DFT results

SnGa2MgO6 (No. 146)
functional: rSCAN
directional harmonic mean hole mass ⟨1/m_h*⟩⁻¹: 1.663 m0

ZnCdLa2P2O2 (No. 115)
functional: MACE-MPA-0 (machine-learned potential)
volume per atom: 19.0 Å^3/atom

ZrCr4Se8 (No. 164), +0.75% biaxial strain parallel to (0001)
functional: HSE06
calculated electronic band gap: 0.00 eV

InCuPd (No. 187)
functional: r2SCAN
mean density of states in a window of roughly ±0.4 eV centred on E_F: 0.321 states/eV per atom

Al2B4N5P (No. 156)
functional: rev-vdW-DF2
a: 2.604 angstrom
lattice constant c: 23.68 angstrom
density ρ: 2.367 g cm⁻³
⟨d_NN⟩: 1.721 angstrom

Bi2Al3AgSe2 (No. 115), under 1 GPa
functional: HSE06
volume per atom: 27.8 Å^3/atom

HfLi2F6 (No. 149)
functional: MS-B86bl
formation energy per atom: -3.28 eV atom⁻¹

InBr (Pm-3m)
functional: evGW@r2SCAN
calculated electronic band gap: 2.45 eV
expt.: InBr (Cmcm): band gap 2.13 eV (single crystal, 2 K, wavelength-modulated absorption)

RaAgSCl (P4/nmm)
functional: r2SCAN
elastic modulus C13: 34.81 GPa
elastic modulus C33: 57.75 GPa
elastic modulus C44: 17.98 GPa
Poisson's ratio from the Hill-averaged bulk and shear moduli: 0.343
longitudinal wave velocity of the polycrystalline aggregate: 3.129 km/s
polycrystalline transverse sound velocity: 1.529 km/s

CuPt4CoRu2 (No. 123), -1.5% biaxial strain parallel to (001)
functional: PBEsol+DMFT
max. long-lived d moment (PM state): 1.241 Bohr magnetons
highest instantaneous on-site magnetic moment of the d electrons: 1.796 Bohr magnetons
quasiparticle mass renormalisation: 1.962

CIN (No. 160)
functional: HSE06+BSE
ground-state direct-exciton binding energy: 2.088 eV
optical gap (lowest bright exciton): 3.756 eV
refractive index at 589 nm including excitonic effects: 1.956

Fe3Cr (No. 221)
functional: WC
remark: doubtful
mean density of states in a window of roughly ±0.2 eV centred on E_F: 0.979 states/eV per atom
average electron speed at the Fermi level: 3.378 10⁵ m/s
spin polarization near the Fermi level: -43.56 %
highest spin moment of any atom: 1.084 Bohr magnetons

Ga3InP2Sb2 (No. 35), +3% [100] uniaxial strain, lateral dimensions fixed
functional: HSE06
calculated smallest direct gap: 0.510 eV

Al5NiCo (No. 160)
functional: PET-OMat-S (machine-learned potential)
G_VRH: 48.02 GPa
Hill Young's modulus E_H: 125.7 GPa
elastic modulus C11: 163.0 GPa
elastic modulus C12: 88.65 GPa
elastic modulus C13: 62.45 GPa
elastic modulus C33: 234.4 GPa

Co2O3 (No. 206)
functional: r2SCAN
density ρ: 6.338 g cm⁻³
⟨d_NN⟩: 1.855 angstrom
a: 8.859 angstrom
⟨d_NN⟩ (Co site, 6-fold coordination): 1.910 angstrom
expt.: Co2O3 (phase not stated): density 5.18 g/cm³ (given as specific gravity)

4H-GeC (No. 186), -3% [0001] uniaxial strain
functional: r2SCAN
calculated electronic band gap: 2.21 eV